Task: estimate the DFT-PBEsol result for α-Ga4GeO8 (+2% biaxial strain in the (010) plane).
Answer: calculated smallest direct gap 2.053 eV

Task: estimate the DFT (r2SCAN) result for HfSiO4 [P-421m].
Answer: calculated smallest direct gap 3.716 eV

Task: estimate the HSE03 result for rhombohedral lanthanum oxyfluoride.
Answer: calculated smallest direct gap 5.650 eV

Q: What does GFN1-xTB (tight binding) give for Ge3Si [P-4m2] (+1% uniaxial strain along [001])?
A: The calculated smallest direct gap is 0.294 eV.

Q: What does DFT-PBEsol give for Sn3SiO8 [P2, #3] (+1% uniaxial strain along [100])?
A: The calculated smallest direct gap is 1.618 eV.

Q: What does HSEsol give for Hf3ZrO8 [Amm2, #38]?
A: The calculated smallest direct gap is 6.023 eV.

Task: estimate the DFT (r2SCAN) result for lanthanum yttrium oxide [P3m1, #156] (+3% uniaxial strain along [11-20], other dimensions held).
Answer: calculated smallest direct gap 4.827 eV

Task: estimate the hybrid DFT (HSE06) result for lutetium niobate [P2_1, #4].
Answer: calculated smallest direct gap 4.350 eV

Task: estimate the rev-vdW-DF2 result for HfSn3S7Se [P3m1] (at 3 GPa).
Answer: calculated smallest direct gap 1.112 eV

Q: What does DFT-PBE give for zinc-blende ZnO?
A: The calculated smallest direct gap is 0.616 eV.
In experiments on it, the band gap is 3.27 eV (zinc blende).

Q: What does DFT-PBE give for GaAl3N4 [P-43m, #215] (at 8 GPa)?
A: The calculated smallest direct gap is 3.467 eV.
Measurements on Al0.75Ga0.25N (alloy, wurtzite, P63mc) find a band gap of 5.25 eV (film, 300 K, deep-UV photoluminescence).

Q: What does WC give for In2AlSb3 [I-4m2, #119] (remark: doubtful: the gap is so narrow that the bands may be crossed or inverted)?
A: The calculated smallest direct gap is 0.072 eV.